Simulation summary

Sc2Al2B3N7 (space group Imm2, #44) was studied in vdW-DF-C09 (remark: doubtful: it includes the strain energy of another functional's geometry), where its formation energy from the elements equals -1.3 eV/atom. HfTiZr2O2 (space group P1, #1) was studied in r²SCAN, where its formation energy from the elements equals -1.9 eV/atom. MgTiPt4Ga2 (space group Amm2) was studied in optPBE-vdW (remark: doubtful: it includes the strain energy of another functional's geometry), where its formation energy from the elements equals -0.7 eV/atom. Within GGA-PBEsol, IrCo4Rh2 (space group R3m, #160) is found to have a formation energy from the elements of 0.1 eV/atom. UNi6Ge6 (space group P6/mmm, #191) was studied in HSE06 (remark: doubtful), where its formation energy from the elements equals -0.4 eV/atom. Within OFR2, Fe3Ir4Si (space group I4/mmm) (remark: doubtful: it includes the strain energy of another functional's geometry) is found to have a formation energy from the elements of -0.2 eV/atom. Within vdW-DF-C09, CdZn2HgSe3Te (space group Cc) (remark: doubtful: it includes the strain energy of another functional's geometry) is found to have a formation energy from the elements of -0.4 eV/atom. Within LDA, RuVMo2N2 (space group Amm2) (remark: doubtful: it includes the strain energy of another functional's geometry) is found to have a formation energy from the elements of -0.5 eV/atom. Within r²SCAN, AuCo4NiSn2 (space group Amm2) (remark: doubtful: it includes the strain energy of another functional's geometry) is found to have a formation energy from the elements of 0.2 eV/atom. Eu3Si6N4O9 (space group P3, #143) was studied in PBE+U, where its formation energy from the elements equals -2.7 eV/atom. Within HSE06, Ti5Zn2Al (space group I4/mmm, #139) is found to have a formation energy from the elements of -0.2 eV/atom. Ge6Se5 (space group C2/m, #12) was studied in HSE06 (remark: doubtful: it includes the strain energy of another functional's geometry), where its formation energy from the elements equals 0.0 eV/atom. Within r²SCAN, HfCo5 (space group Cmmm, #65) is found to have a formation energy from the elements of -0.1 eV/atom. WMo5N3 (space group P3m1, #156) was studied in HSE06, where its formation energy from the elements equals -0.2 eV/atom. Within GGA-PBEsol, Lu3CP (space group Cmcm, #63) is found to have a formation energy from the elements of -0.9 eV/atom. Within LDA, ZrSnS2Te2 (space group P-3m1, #164) is found to have a formation energy from the elements of -0.8 eV/atom. Within HSE06, Sc2RuCu (space group Fm-3m, #225) is found to have a formation energy from the elements of -0.5 eV/atom. Within GGA-PBEsol, MgCrF6 (space group R-3, #148) is found to have a formation energy from the elements of -2.9 eV/atom. Within SevenNet-0 (machine-learned potential), PdCuBiSeS (space group Cmc2_1, #36) is found to have a formation energy from the elements of -0.3 eV/atom. Within PET-OMat-S (machine-learned potential), Zr5Ru4In (space group P4/mmm) is found to have a formation energy from the elements of -0.6 eV/atom. Rh3Pd (space group Imm2, #44) was studied in WC (remark: doubtful: it includes the strain energy of another functional's geometry), where its formation energy from the elements equals 0.1 eV/atom. PdAu2Zn5 (space group I4/mmm, #139) was studied in optB86b-vdW (remark: doubtful: it includes the strain energy of another functional's geometry), where its formation energy from the elements equals -0.2 eV/atom. Within MACE-MPA-0 (machine-learned potential), LaAlO3 (space group P2_1/m, #11) is found to have a formation energy from the elements of -3.4 eV/atom. Measurements on La2Al2O6 (R-3c) find a formation enthalpy of -3588 kJ/mol (298 K). SrMg2Au2Si2 (space group R-3m) was studied in rMS-RPBEl, where its formation energy from the elements equals -0.5 eV/atom. PtIr4Al5 (space group P4/m) was studied in r²SCAN, where its formation energy from the elements equals -1.0 eV/atom. Within TPSS, Cs4RbKP2 (space group P-6m2) (remark: doubtful: it includes the strain energy of another functional's geometry) is found to have a formation energy from the elements of -0.2 eV/atom. Mg2AsBiO6 (space group R3, #146) was studied in MACE-MPA-0 (machine-learned potential), where its formation energy from the elements equals -1.9 eV/atom. In7Bi2 (space group P-31m, #162) was studied in GGA-PBEsol, where its formation energy from the elements equals 0.0 eV/atom. Ba2MgN6Si6O6 (space group R-3, #148) was studied in SevenNet-l3i5 (machine-learned potential), where its formation energy from the elements equals -1.8 eV/atom. TiAg (space group Fd-3m, #227) was studied in RPA@PBEsol (remark: doubtful: it includes the strain energy of another functional's geometry), where its formation energy from the elements equals 0.3 eV/atom. In the lab, TiAg (P4/nmm) shows a formation enthalpy of -3.199 kJ/mol (powder, direct synthesis calorimetry). NbBAsO (space group P4/nmm, #129) was studied in SCAN (remark: doubtful: it includes the strain energy of another functional's geometry), where its formation energy from the elements equals -0.3 eV/atom. CaPdSb (space group P6_3/mmc, #194) was studied in PET-OMat-S (machine-learned potential), where its formation energy from the elements equals -0.9 eV/atom.